Computed values

SnSi11 (C222)
functional: r²SCAN
volume: 16.3 Å³ per atom

InS (P-6m2)
functional: PBE+D3(BJ)
volume: 26.2 Å³ per atom
lab value: InS (Pnnm): volume 23.29 Å³/atom (diffraction)